Q: What does r2SCAN give for Gd6MgCoCu [Immm]?
A: The largest atomic moment is 7.32 μB, the magnetisation is 2.20 T and the size of the spin polarisation at Fermi level is 8 %.

Task: estimate the r2SCAN result for CrOCl [#59].
Answer: magnetisation μ0M in r2SCAN 0.74 T

Q: What does r²SCAN+rVV10 give for Ta2As [#194]?
A: The net magnetic moment is 0.00 μB per atom.

Q: What does r²SCAN+rVV10 give for MnCrO4 [#14]?
A: The formation energy is -2.14 eV per atom.

Task: estimate the r2SCAN result for LiEuSb [#187].
Answer: formation energy -1.00 eV per atom

Q: What does r2SCAN give for LuMgGaO4 [R3m]?
A: The net magnetic moment is 0.00 μB per atom.

As measured, Cs2O (R-3m) has a band gap of 2.0 eV (approximate).
Q: What does evGW0 give for anti-CdCl2-type Cs2O?
A: The calculated band gap is 2.56 eV.

Task: estimate the HSE06 result for Zr3N2Se2Br2 [#12].
Answer: calculated least direct gap 1.41 eV

In the lab, Fe2CoGa (Fm-3m) shows a volume of 11.99 Å³/atom (diffraction).
Q: What does r2SCAN give for Fe2CoGa [P4/mmm]?
A: The volume is 12.0 Å³ per atom.

Q: What does r²SCAN+U fit to orders, Monte Carlo give for TiWO4 [#109]?
A: The Curie temperature by the fit to orders is 111 K.

When FeO (Fm-3m) is measured, the ordered moment is 4.03 μB (for Fe, for the composition Fe₀.₉₉O, at 8 K, by neutron diffraction, on a powder).
Task: estimate the r²SCAN+rVV10 result for FeO [#129].
Answer: largest atomic moment 3.46 μB, magnetisation 0.00 T, size of the spin polarisation at Fermi level 0.0 % and lead of parallel spins over the best other order -23 meV per magnetic atom

Q: What does r²SCAN+rVV10 give for RbTl2VO4 [#11]?
A: The net magnetic moment is 0.00 μB per atom.